trigonal ordered Cd<sub>0.5</sub>Zn<sub>0.5</sub>S<sub>0.5</sub>Se<sub>0.5</sub> in P3m1, no. 156, (11-20) slab, 4.1 Å film by PBE0@PBE -> calculated band gap 4.17 eV [experiment: Cd0.5Zn0.5S0.5Se0.5 (wurtzite, P63mc): band gap = 2.43 eV (film, 300 K, optical transmission)]
orthorhombic ordered Ta<sub>0.5</sub>Nb<sub>0.5</sub>P in Pmm2, no. 25, (110) slab, 8.2 Å film by PBEsol -> density of states within about 0.2 eV of the Fermi level 0.409 states/eV per atom
monoclinic NiZnGa<sub>4</sub> in C2/m, no. 12 by PET-OMat-S (machine-learned potential) -> lowest optical phonon at the zone centre (negative if imaginary) 52.89 cm⁻¹
ZrPtS<sub>2</sub>Se<sub>2</sub>, Cl substituting for Se (next to 1 Pt and 2 Zr) in a sheet, 8.33% Cl by r2SCAN -> height between the outermost atoms 3.741 Å, mean distance from the doped site to its 3 nearest neighbours 2.827 Å, change in area per atom -1.719 %
AgBiPCl in R3m, sheet, 2 layers by PBEsol+D3 (remark: doubtful) -> work function 3.50 eV
orthorhombic Ga<sub>2</sub>AlAs<sub>3</sub> in Imm2, no. 44, (100) slab, 10.2 Å film by PBE -> mean distance to the nearest neighbour 2.475 Å, distance between the film's outermost nuclei 8.623 Å, shortest distance between two atoms 2.444 Å
Cd6ZnHg3Se2Te8 in C2 by r2SCAN -> volume 33.3 Å³/atom
tetragonal Si<sub>2</sub>GeC in P-4m2, no. 115 by GFN1-xTB (tight binding) -> bulk modulus 125 GPa